Computed values

Compound & Space group & System & Functional & Remark & Result & experimental value \\
\hline
In4Te2SeS & R3m & - & r2SCAN+rVV10 & - & theoretical band gap 0.58 eV & - \\
Al3GaP3Sb & Amm2 & - & GFN1-xTB (tight binding) & - & compression modulus 71 GPa & - \\
Cd4SeS2Te & Cm & - & Stillinger-Weber (force field) & - & compression modulus 54 GPa & - \\
Al2CuRh2 & P3m1 & - & DFT (PBEsol) & - & basal-plane ρλ 13.19 10⁻¹⁶ Ω m²; (ρλ)_c 20.51 10⁻¹⁶ Ω m²; Poisson's ratio (Voigt–Reuss–Hill average) 0.363; polycrystalline P-wave velocity 5.574 km/s; transverse sound velocity v_t of the polycrystalline aggregate 2.582 km/s; Θ_D (elastic) 353.1 K & - \\
sodium lutetium sulfide (NaLuS2) & R-3m & +3% biaxial strain in (0001), no Poisson relaxation & PET-MAD-S 1.6 (machine-learned potential) & - & E_strained − E_unstrained 17.12 meV atom⁻¹; average of the two in-plane principal stresses (tension taken as positive) 4.020 GPa & - \\
Ba2CN2Cl2 & C2/m & at the lattice parameters of Sr2CN2Cl2 & r2SCAN meta-GGA & - & theoretical E_g^dir 4.590 eV & - \\
CuSiBiS & R3m & - & r2SCAN meta-GGA & - & ρ 5.959 g cm⁻³; mean nearest-neighbor separation 2.325 Å; unit-cell edge length a 4.031 Å; c-axis lattice parameter 19.76 Å; average Bi-site bond length (4 nearest neighbors) 2.693 Å & - \\
InSc2N3 & Immm & P = 15 GPa & DFT-LDA & - & atomic volume 10.7 Å³/atom & - \\
In4NPAs2 & R3m & - & HSE06 hybrid DFT & - & c33 138.9 GPa; c44 27.73 GPa; Poisson's ratio (Voigt–Reuss–Hill average) 0.319; H_V (empirical estimate) 4.341 GPa; polycrystalline P-wave velocity 4.398 km/s; transverse sound velocity v_t of the polycrystalline aggregate 2.268 km/s & - \\
corundum V2O3 & R-3c & - & r2SCAN meta-GGA & doubtful & atomic volume 10.0 Å³/atom & volume 9.88 Å³/atom (diffraction) \\
Ga5PtZr3 & P-62m & - & DFT (PBEsol) & - & formation energy -0.71 eV atom⁻¹ & - \\
GaAlAsBi & P3m1 & - & DFT (PBEsol) & metallic, and in good metals electrons carry most of the heat; the lattice part leaves out scattering by electrons, so may be too high & softest optical mode frequency at q = 0 (negative if unstable) 24.93 cm-1; mean κ_lat (T = 300 K) 4.691 W/(m K); lattice contribution to the thermal conductivity normal to the c axis at 300 K 5.765 W/(m K); average κ_L at 300 K (isotopically pure) 4.706 W/(m K) & - \\
Mg3Ir2ZnSi2 & P3m1 & - & MS-PBEl & - & DOS near E_F (about ±0.2 eV) 0.208 states/eV per atom & - \\
Zn2HgCdSe4 & R3m & - & EV93 & - & hole effective mass (harmonic mean over directions) 0.262 mₑ & - \\
Hf2CSe MAX phase & - & - & SCAN+rVV10 & doubtful: it includes the strain energy of another functional's geometry & formation energy -1.31 eV atom⁻¹ & - \\
Ni2LaPN & Cmcm & - & DFT-LDA & - & DOS near E_F (about ±0.4 eV) 0.660 states/eV per atom & - \\
Hf2CSn & R3m & - & vdW-DF3-opt1 & - & atomic volume 17.1 Å³/atom & - \\
PS2 & C2 & - & r2SCAN+D3(BJ) & without LO-TO splitting & highest phonon wavenumber at q = 0 (without LO–TO splitting) 501 cm-1 & - \\
chromium diphosphide (CrP2) & P-6m2 & - & WC & - & compression modulus 147 GPa & - \\
Li2InCl3 & Immm & - & HSE06 hybrid DFT & - & theoretical band gap 3.72 eV & - \\
PbHgCu2Se4 & I-42m & - & HSE06 hybrid DFT & - & atomic volume 25.6 Å³/atom & - \\
BaBePH & P3m1 & - & PET-OMAD-S (machine-learned potential) & - & atomic volume 16.8 Å³/atom & - \\
WAu2Ag & P4/mmm & - & PET-MAD-S 1.6 (machine-learned potential) & - & softest optical mode frequency at q = 0 (negative if unstable) 65.10 cm-1 & - \\
Li3Na3TePo2 & Imm2 & under uniaxial strain of +0.75% in the [001] direction & r2SCAN meta-GGA & - & unit-cell edge length a 4.992 Å; cell parameter along the b axis 14.96 Å; c-axis lattice parameter 7.124 Å; ρ 3.965 g cm⁻³; mean nearest-neighbor separation 3.037 Å; min. Na–1NN distance 3.029 Å & - \\
SnZnAuTi & Pmmm & - & r2SCAN meta-GGA & - & softest optical mode frequency at q = 0 (negative if unstable) 42.64 cm-1 & - \\
AgInSe2 & P2/m & - & DFT (PBEsol) & - & compression modulus 53 GPa & AgInSe2 (chalcopyrite, I-42d): bulk modulus 42 GPa \\
InZn2AgSe4 & I-42m & (001)-plane biaxial strain: -3% & r2SCAN meta-GGA & - & softest optical mode frequency at q = 0 (negative if unstable) 42.31 cm-1 & - \\
Ir4PdPt3 & I4/mmm & on the lattice of Co4PdPt3 & r2SCAN meta-GGA & - & mean nearest-neighbor separation 2.655 Å; average Ir-site bond length (12 nearest neighbors) 2.662 Å & - \\
Co2IrSi3 & P4/mmm & on the lattice of Ru2IrSi3 & LDA (VWN) & - & DOS near E_F (about ±0.2 eV) 0.988 states/eV per atom; spin polarisation in the vicinity of the Fermi level -29.58 %; largest on-site spin moment 0.364 μ_B & - \\
ordered MgS0.5Se0.5 & R-3m & - & DFT (PBEsol) & - & theoretical E_g^dir 2.699 eV & - \\
SrAg2S2 & I41/amd & - & HSE06 hybrid DFT & - & theoretical E_g^dir 3.104 eV & - \\
Co6VMnSi4 & C2/m & at the lattice parameters of MnVCo6Ga4 & DFT (PBEsol) & - & DOS near E_F (about ±0.4 eV) 0.738 states/eV per atom; spin polarisation in the vicinity of the Fermi level 3.63 %; largest on-site spin moment 3.177 μ_B & - \\